Compound & Symmetry & Method & Result & experiment \\
\hline
La4Sb3Bi & I4/mmm & PBEsol & atomic volume 34.0 Å³ per atom & - \\
Ga$_5$IrTi & P4/mmm & r2SCAN+SOC & average DOS within approximately ±0.4 eV of the Fermi level 0.423 states/eV per atom & - \\
CrF$_6$Sr & R$\bar{3}$m & r2SCAN & atomic volume 12.5 Å³ per atom & volume 12.52 Å³/atom (diffraction) \\
Ag$_5$AuY$_6$ & P2/m & r2SCAN & average DOS within approximately ±0.4 eV of the Fermi level 0.653 states/eV per atom & - \\